Computed values

1. ordered Mg<sub>0.75</sub>Zn<sub>0.25</sub>O (Pm-3m, no. 221), under uniaxial strain of -0.5% in the [110] direction: PBE calculated lowest direct band-gap energy E<sub>dir</sub> 3.188 eV
2. cesium sodium lanthanum chloride (Cs<sub>2</sub>NaLaCl<sub>6</sub>) (Fm-3m, no. 225), using the Cs<sub>2</sub>NaInCl<sub>6</sub> cell parameters: PBE calculated lowest direct band-gap energy E<sub>dir</sub> 4.988 eV
3. NiCo<sub>3</sub>Si<sub>8</sub> (Cmmm, no. 65): PBEsol lattice parameter a 7.539 angstrom, unit-cell edge length b 10.64 angstrom, cell parameter along the c axis 3.758 angstrom, volumetric mass density 5.068 g cm⁻³, average distance from each atom to its closest neighbor 2.294 angstrom
4. WTi (Pm-3m, no. 221): PBE average volume per atom 16.0 A^3/atom
5. Sc<sub>3</sub>BN<sub>4</sub> (Cmc2<sub>1</sub>, no. 36): PBE hole eff. mass (directional harmonic avg.) 1.165 m_0
6. Co<sub>2</sub>NiB (Pnma, no. 62), (001)-plane biaxial strain: +1.5%: PBEsol lattice parameter a 5.231 angstrom, unit-cell edge length b 6.626 angstrom, cell parameter along the c axis 4.230 angstrom, volumetric mass density 8.488 g cm⁻³, average distance from each atom to its closest neighbor 2.020 angstrom, shortest bond length from Ni to its first coordination sphere 2.014 angstrom
7. GeSb2SeTe3, sheet, +1% uniaxial strain along a shortest lattice vector, other dimensions held: PBE (remark: doubtful) VBM depth below vacuum 4.95 eV
8. zinc-blende BP (F-43m): PBE one-third of the trace of the high-frequency dielectric tensor 9.194, long-wavelength refractive index n<sub>∞</sub> averaged over polarisation directions 3.032, extraordinary minus ordinary refractive index 0.000 [observed: electronic permittivity 8.6 (zincblende), refractive index 3 (at 632.8 nm, 298 K, Brewster angle)]
9. aluminum nitride (AlN) (F-43m, no. 216), (111)-plane biaxial strain: +0.75%: PBE average volume per atom 10.8 A^3/atom [observed: unstrained AlN (P63mc): volume 10.43 Å³/atom (diffraction)]
10. Al<sub>2</sub>GaN<sub>3</sub> (Cm, no. 8), 50% unlike-species pairs, Cm ordering: PBEsol energy relative to the Cm ordering with 44% unlike pairs -0.481 meV/atom
11. VMo<sub>2</sub>WS<sub>8</sub> (Pmm2, no. 25), (001)-plane biaxial strain: +3%: PBE+D3(BJ) electronic density of states near the Fermi level (within about 0.4 eV) 0.249 states/eV per atom, energy difference ΔE with respect to the unstrained lattice 12.44 meV/atom, ⟨σ<sub>∥</sub>⟩ (tension positive) 3.719 GPa
12. CrTaC<sub>2</sub> (P4/mmm, no. 123): optB86b-vdW average volume per atom 10.2 A^3/atom
13. Zn2SSe (R3m): PBE+D3(BJ) bulk modulus B 69 GPa
14. BaCaZr2O6 (Cmmm): rigid-ion Morse (force field) total energy with respect to the P4/mmm structure -7.33 meV/atom
15. CuBaP (P6<sub>3</sub>/mmc, no. 194): PW91 calculated bandgap 0.00 eV
16. ordered Cd<sub>0.75</sub>Zn<sub>0.25</sub>S (Cm, no. 8): PET-MAD-S 1.6 (machine-learned potential) E<sub>form</sub> -0.86 eV/atom
17. NiPtSi (F-43m, no. 216): SevenNet-0 (machine-learned potential) bulk modulus B 184 GPa
18. kyanite (Al<sub>2</sub>SiO<sub>5</sub>), P = 4.5 GPa: rigid-ion Morse (force field) average volume per atom 8.9 A^3/atom [observed: Al2SiO5 (P-1) at ambient pressure: volume 9.17 Å³/atom (diffraction)]
19. CSnO<sub>4</sub> (C2, no. 5): mBJ calculated lowest direct band-gap energy E<sub>dir</sub> 3.338 eV
20. ScInNb2S4Se4, sheet, +1% biaxial strain in its plane: PET-MAD-S 1.6 (machine-learned potential) energy difference ΔE with respect to the unstrained lattice 1.410 meV/atom, mean normal membrane stress (tension positive) 0.570 N/m
21. indium monotelluride (InTe) (R3m, no. 160): r2SCAN+rVV10 lowest optical phonon frequency at Γ (imaginary shown as negative) 34.43 cm-1
22. Ag2CuSb (Pmn21): PBEsol electronic density of states near the Fermi level (within about 0.2 eV) 0.240 states/eV per atom
23. RuLaSr<sub>2</sub>O<sub>6</sub> (R-3, no. 148): r²SCAN (remark: not the ground state) hole eff. mass (directional harmonic avg.) 3.750 m_0, largest on-site spin moment 1.645 μ_B
24. SnIn<sub>3</sub>Cu<sub>4</sub> (Pmm2, no. 25), under uniaxial strain of +1.2% in the [001] direction: r²SCAN average volume per atom 17.7 A^3/atom